Calculated properties

SnWSe4 in P2/m / rev-vdW-DF2 / atomic volume: 24.0 Å3/atom
SnSiO4 in P63mc / DFT-PBEsol / atomic volume: 22.5 Å3/atom
Si3As4 in #159 / PET-MAD-S 1.6 (machine-learned potential) / atomic volume: 23.3 Å3/atom
Ni2Co3Al5 in #187 / PET-OMat-S (machine-learned potential) / atomic volume: 13.3 Å3/atom
galena (PbS) in Fm-3m, +1.6% uniaxial strain along [001] / DFT-r2SCAN / atomic volume: 26.9 Å3/atom [measured: unstrained PbS (Fm-3m): volume = 25.86 Å³/atom (120 K, diffraction)]
ordered Ga0.5Al0.5P in #115 / GFN1-xTB (tight binding) / atomic volume: 21.9 Å3/atom
HfWO5 in #107 / DFT-PBE / atomic volume: 19.7 Å3/atom
rock-salt strontia / DFT-r2SCAN / atomic volume: 17.3 Å3/atom [measured: volume = 17.01 Å³/atom (diffraction)]
CaHgGeSb2 in #187, (0001) biaxial strain, ε = -1.6% / PET-OMAD-S (machine-learned potential) (remark: doubtful: it relaxed to a cell whose proportions differ from the given one's by over 8%) / atomic volume: 29.3 Å3/atom
defect chalcopyrite CdIn2Te4 in I-4 / PET-MAD-S 1.6 (machine-learned potential) / atomic volume: 36.2 Å3/atom [measured: volume = 34.10 Å³/atom (diffraction)]
Sc2InGaN4 in #25 / DFT-PBE / atomic volume: 11.5 Å3/atom
BiCuSeO in #129, -0.8% [100] uniaxial strain / PET-MAD-S 1.6 (machine-learned potential) / atomic volume: 17.3 Å3/atom
Sn3GeSi2N8 in #6, (100) biaxial strain, ε = +1% / DFT-PBE / atomic volume: 14.0 Å3/atom
Ta3Nb5N8 in P3m1, +0.5% uniaxial strain along [0001] / DFT-r2SCAN / atomic volume: 10.9 Å3/atom
beta-silicon nitride, (0001) biaxial strain, ε = +0.75% / DFT-PBE / atomic volume: 10.8 Å3/atom [measured: unstrained Si3N4 (P63/m): volume = 10.40 Å³/atom (295 K, diffraction)]
Fe5Co3 in #65 / MEAM (force field) / atomic volume: 11.5 Å3/atom
ordered Sb2S0.5Te2.5 in #6, -3% [001] uniaxial strain / PET-OMat-S+D3(BJ) (machine-learned potential) / atomic volume: 30.2 Å3/atom
Ga2AlAs3 in #156, +1% [11-20] uniaxial strain / MACE-MPA-0 (machine-learned potential) / atomic volume: 23.6 Å3/atom
CaMgGeSe3 in #174 / DFT-PBE / atomic volume: 25.9 Å3/atom
β-tin(IV) nitride / PET-OMat-S (machine-learned potential) / atomic volume: 17.1 Å3/atom
MoSiC2 in #160 / DFT-PBEsol / atomic volume: 11.5 Å3/atom
zinc metasilicate in #12, under 6 GPa pressure / DFT-PBE / atomic volume: 9.6 Å3/atom [measured: ZnSiO3 (C2/c) at ambient pressure: volume = 11.05 Å³/atom (diffraction)]
ZrTi2PdSi4 in #6, +1.5% [010] uniaxial strain / DFT-PBEsol / atomic volume: 15.5 Å3/atom
AuAg3 in #59, -2.4% [010] uniaxial strain / EAM (force field) / atomic volume: 16.7 Å3/atom